Simulation summary

When AgTaWMo in Pmmm, no. 47 is calculated with r²SCAN, the D_calc is 14.31 g/cm^3, the mean nearest-neighbour (NN) spacing is 2.764 angstrom, the cell parameter a is 3.429 angstrom, the length of lattice vector b is 4.336 angstrom, the c-axis lattice parameter is 4.438 angstrom and the mean distance d_avg of the 8 nearest atoms from the Ag site is 2.784 angstrom.
When YZrZn₂ in Amm2, no. 38 is calculated with HISS, the average DOS within approximately ±0.2 eV of the Fermi level is 0.750 states/eV per atom and the mean Fermi velocity ⟨v_F⟩ is 2.820 10⁵ m/s.
In the lab, ZrTiO4 (alloy, Pbcn) shows a highest zone-centre phonon of 799 cm⁻¹ (Raman spectroscopy). When ZrTiO4 in Pmc21 is calculated with PBEsol (remark: without LO-TO splitting), the highest-frequency Γ mode without LO–TO splitting is 965 cm⁻¹.
Experiment gives unstrained NiWO4 (P2/c) an ordered moment of 2.25 μB (single crystal, for Ni, single-crystal neutron diffraction). When monoclinic NiWO₄ (ε_biax = +1.5% in the (010) plane) is calculated with SCAN+rVV10 (remark: not the ground state), the maximum local spin moment is 1.696 μ_B.
When CdZn₃S₃Se in R3m, no. 160 (shear strain of +1.5% between the [0001] and [11-20] directions) is calculated with vdW-DF-cx, the E(ε) − E(0) is 0.293 meV/atom and the shear stress is 0.273 GPa.
We ran PBEsol on Zn3PBrI2 in Pm and found that its formation enthalpy is -0.60 eV/atom.
When WMo₂O₈ in P-3m1, no. 164 (ε_biax = +3% in the (0001) plane) is calculated with vdW-DF-cx (remark: doubtful: it relaxed to a cell whose proportions differ from the given one's by over 8%), the cell volume per atom is 12.9 Å³ per atom.
We ran PBEsol on Ca₂AlNbO₆ in I4/m, no. 87 (remark: doubtful) and found that its reciprocal of the direction-averaged inverse hole effective mass is 1.885 m0.
We ran LDA on TaZr₂Mn in Immm, no. 71 and found that its formation enthalpy is 0.08 eV/atom.
We ran GFN1-xTB (tight binding) on Ga₅P₂As₂Sb in R3m, no. 160 (using the In₅P₂As₂Sb cell parameters) and found that its frequency of the lowest Γ-point optical mode (negative values denote imaginary frequencies) is 34.44 cm⁻¹.
We ran HSEsol on Mg3Y6Al2In in Immm and found that its cell volume per atom is 24.7 Å³ per atom.
When Pt2CuAl in P4/mmm is calculated with OFR2, the formation enthalpy is -0.70 eV/atom.
In the lab, unstrained NiTi (P21/m) shows a volume of 13.68 Å³/atom (diffraction). We ran TM on base-centered orthorhombic (BCO) NiTi (ε_biax = -0.5% in the (001) plane) and found that its cell volume per atom is 13.4 Å³ per atom.
When AuRh3 in P-6m2 (on the lattice of IrRh3) is calculated with r²SCAN, the basal-plane ρλ is 4.824 10⁻¹⁶ Ω m² and the out-of-plane (c-axis) ρλ product is 5.139 10⁻¹⁶ Ω m².
We ran r²SCAN on Ca₄MgTe₅ in Immm, no. 71 (ε_biax = +2% in the (001) plane) and found that its E(ε) − E(0) is 6.363 meV/atom and its mean in-plane stress σ_∥ (positive = tensile) is 1.586 GPa.
When Rh₂In₃ in P-3m1, no. 164 (at 8 GPa) is calculated with r²SCAN, the cell parameter a is 4.402 angstrom, the c-axis lattice parameter is 5.409 angstrom, the D_calc is 10.07 g/cm^3, the mean nearest-neighbour (NN) spacing is 2.672 angstrom, the shortest Rh nearest-neighbour distance is 2.670 angstrom and the longest Rh–X distance (X = first-shell neighbor) is 3.021 angstrom.
We ran PBEsol on LiInTe2 in P-3m1 (+1.5% uniaxial strain along [11-20]) (remark: without LO-TO splitting) and found that its highest-frequency Γ mode without LO–TO splitting is 250 cm⁻¹.
We ran vdW-DF2 on YCu₂Sn in Fm-3m, no. 225 and found that its cell volume per atom is 19.9 Å³ per atom.
When rocksalt SnSe (+2.4% uniaxial deformation along [110]) is calculated with PET-OMAD-S (machine-learned potential) (remark: without LO-TO splitting), the highest-frequency Γ mode without LO–TO splitting is 41 cm⁻¹.
When Fe2Co3Mn in P4mm is calculated with SevenNet-0 (machine-learned potential), the formation enthalpy is 0.02 eV/atom.
We ran HSE06 on CdMgZnSSe2 in Cc and found that its theoretical band gap is 2.62 eV.
When CsAg₂RhF₆ in R-3, no. 148 (+0.8% uniaxial deformation along [11-20]) is calculated with r²SCAN, the theoretical minimum vertical band gap is 2.371 eV.
We ran PBEsol on SrNi₂Cu₃ in P6/mmm, no. 191 and found that its formation enthalpy is -0.03 eV/atom.
We ran PET-OMat-S (machine-learned potential) on RbKMg₂As₂ in P4mm, no. 99 and found that its cell volume per atom is 28.7 Å³ per atom.